{"compound": "HfPt2S6", "system": "sheet", "method": "PBE0@PBE", "calculated band gap [eV]": 3.1}
{"compound": "ZrO2", "space_group": "P42/nmc", "method": "HSE06@PBE", "calculated smallest direct gap [eV]": 6.144, "measured": "ZrO2 (tetragonal, P42/nmc): smallest direct gap = 5.87 eV (film, nanostructure, 5 nm layers in Al2O3 nanolaminate, Al2O3 absorption subtracted, optical transmission and reflection)"}
{"compound": "β-Li2SO4", "space_group": "P21/c", "method": "SCAN", "remark": "doubtful: it includes the strain energy of another functional's geometry", "energy of formation [eV/atom]": -2.1, "measured": "formation enthalpy = -1434.4 kJ/mol, or -2.1238 eV/atom (298 K)"}
{"compound": "indium monotelluride", "space_group": "I4/mcm", "system": "(101) surface, 8.1 Å thick film", "method": "HSEsol", "calculated smallest direct gap [eV]": 0.968, "measured": "bulk InTe (I4/mcm): band gap = 0.22 eV (polycrystal, optical absorption)"}
{"compound": "VW2N3", "space_group": "Amm2", "system": "(010) surface, 5.7 Å thick film", "method": "DFT-PBE", "mean distance to the nearest neighbour [Å]": 2.056, "distance between the film's outermost nuclei [Å]": 4.175, "shortest distance between two atoms [Å]": 1.972}
{"compound": "ZnMgSeTe", "space_group": "P3m1", "method": "HSE06@PBE", "calculated widest gap near the Fermi level [eV]": 1.268, "calculated gap between filled and empty levels [eV]": 1.268}
{"compound": "LuGe2NbO8", "space_group": "I-4m2", "method": "DFT (r2SCAN)", "mean electron mass [m_e]": 2.13}
{"compound": "CoPtNi", "space_group": "Imm2", "system": "(100) surface, 6.6 Å thick film", "method": "DFT-PBE", "net moment [μB/atom]": 1.0}
{"compound": "zinc-blende GaBi", "space_group": "F-43m", "system": "(110) surface, 6.7 Å film", "method": "r²SCAN+rVV10", "remark": "doubtful: it includes the strain energy of another functional's geometry", "surface energy [J/m2]": 0.5}
{"compound": "Al4GeO8", "space_group": "C2/m", "system": "(001) surface, 22.8 Å film", "method": "DFT (LDA)", "remark": "doubtful: it includes the strain energy of another functional's geometry", "surface energy [J/m2]": 1.9}
{"compound": "B2NP", "space_group": "P3m1", "system": "(11-20) surface, 4.3 Å thick film", "method": "DFT-PBE", "remark": "doubtful: it includes the strain energy of another functional's geometry", "surface energy [J/m2]": 0.4}
{"compound": "beta-silicon nitride", "system": "(0001) surface, 4.4 Å thick film", "method": "HSE06@PBE", "calculated smallest direct gap [eV]": 2.824, "measured": "bulk Si3N4 (cubic spinel, Fd-3m): band gap = 4.8 eV (powder, soft X-ray absorption and emission spectroscopy)"}